Formula, Space group, System, Theory, Volume [Å³/atom], observed
tetragonal ZnTi₂Mo, "P4/mmm, no. 123", -, WC, 15.3, -
In2GaAlSbP3, P1, -, PBEsol, 24.6, -
TaAs2, C2/m, -, PBEsol, 17.7, -
Y2CS, R3m, -, MS1, 19.3, -
rhombohedral K₃Cu₃P₂, "R-3m, no. 166", under 4 GPa pressure, WC, 20.2, K3Cu3P2 (R-3m) at ambient pressure: volume = 23.53 Å³/atom (diffraction)
orthorhombic W₂IrNi, "Pmm2, no. 25", uniaxial [100] strain of +1.5%, BEEF-vdW, 14.6, -
8H-ZnS, -, +0.8% (11-20) biaxial strain, vdW-DF-C09, 19.9, "unstrained ZnS (8-layer polytype, P63mc): volume = 19.71 Å³/atom (diffraction)"
SrCa2O3, P-3m1, at 4 GPa, r²SCAN, 14.5, -
orthorhombic BaAlGaSe₄, "Ama2, no. 40", -, r²SCAN, 29.3, -
trigonal ordered InAs₀.₇₅Sb₀.₂₅, "P3m1, no. 156", -, GFN1-xTB (tight binding), 29.7, -
rhombohedral ordered Mg₀.₅Cd₀.₅Te, "R3m, no. 160", -, PBEsol, 33.8, -
hexagonal Si₃P₄, "P6₃/m, no. 176", -, r2SCAN+SOC, 21.5, -